Computed values

| Compound | Symmetry | Case | expt. | Method | Remark | Result |
|---|---|---|---|---|---|---|
| HfTaAl2 | Cmmm | lattice fixed to that of TiTaAl2 | - | r²SCAN | - | electrical resistivity at 300 K 14.2 micro-ohm cm |
| ScNiCu | Cmcm | - | - | PET-OMat-S (machine-learned potential) | - | lowest optical phonon frequency at Γ (imaginary shown as negative) 105.0 cm^-1 |
| CoAl2 | Fm-3m | - | - | PBEsol+DMFT | - | largest screened d-shell local moment in the paramagnetic phase 0.124 μB; largest instantaneous d-shell magnetic moment 1.304 μB; mass enhancement factor 1.256 |
| BeHgS2 | R3m | - | - | PBE0 | - | calculated smallest direct gap 2.554 eV |
| RbFeF6 | R-3m | - | - | HSE | without LO-TO splitting | highest optical phonon frequency at Γ 686 cm^-1 |
| Ag2SI4 | I4/m | - | - | optB88-vdW | - | lowest optical phonon frequency at Γ (imaginary shown as negative) 37.08 cm^-1 |
| Ti3Ir2NiInAl2 | Amm2 | - | - | r²SCAN | - | ΔEf -0.76 eV per atom |
| ordered PtSi0.5Ge1.5 | Pn-3m | - | - | SevenNet-l3i5 (machine-learned potential) | - | volume per atom 17.6 Å3/atom |
| CuSnSeS2 | C2/m | - | - | rVV10 | without LO-TO splitting | highest optical phonon frequency at Γ 333 cm^-1 |
| barium trisulfide | P-42_1m | - | - | r²SCAN | without LO-TO splitting | highest optical phonon frequency at Γ 468 cm^-1 |
| B2 NiAl | Pm-3m | - | - | EAM (force field) | without LO-TO splitting | highest optical phonon frequency at Γ 274 cm^-1 |
| Mg2Zn4S2Te3Se | C2 | - | - | HSE | - | calculated band-gap energy 2.19 eV |
| TlSiP | R3m | lattice fixed to that of AlSiP | - | HSE | - | calculated band-gap energy 0.67 eV |
| Mg2CdO3 | P-3m1 | (10-10)-plane biaxial strain: +0.8% | - | GGA-PBEsol | doubtful | phonon thermal conductivity along the c-axis at 300 K 6.295 W m⁻¹ K⁻¹ |
| NaBeP | P6_3/mmc | - | - | r²SCAN | - | ΔEf -0.59 eV per atom |
| InAlAsSb | P222_1 | - | - | MACE-MPA-0 (machine-learned potential) | without LO-TO splitting | highest optical phonon frequency at Γ 300 cm^-1 |
| YLuCo4Ge4 | Cmmm | - | - | MS-PBEl | doubtful: it includes the strain energy of another functional's geometry | ΔEf -0.64 eV per atom |
| rutile germanium oxide | P4_2/mnm | strained +6.75% in shear between [001] and [110] | unstrained GeO2 (rutile-type, P42/mnm): highest zone-centre phonon 873 cm⁻¹ (300 K, micro-Raman spectroscopy) | AM05 | without LO-TO splitting | highest optical phonon frequency at Γ 816 cm^-1 |
| Co7Al | Fm-3m | ε_[001] = -0.75%, uniaxial | - | r²SCAN | - | net magnetic moment μ 1.46 μB/atom |
| Mg3MoP4 | Pmn21 | -0.5% uniaxial strain along [100] | - | GGA-PBEsol | - | volume per atom 23.4 Å3/atom |
| calcium trisulfide | Aea2 | - | - | r²SCAN | without LO-TO splitting | highest optical phonon frequency at Γ 494 cm^-1 |
| MgCd2SeTe2 | Cm | - | - | r2SCAN-L | - | hole effective mass mh* harmonically averaged over directions 0.332 m_0 |
| In4SOTe4 | Imm2 | - | - | BEEF-vdW | doubtful | hole effective mass mh* harmonically averaged over directions 0.246 m_0 |
| CoAl7 | P2/m | - | - | MACE-MPA-0 (machine-learned potential) | without LO-TO splitting | highest optical phonon frequency at Γ 323 cm^-1 |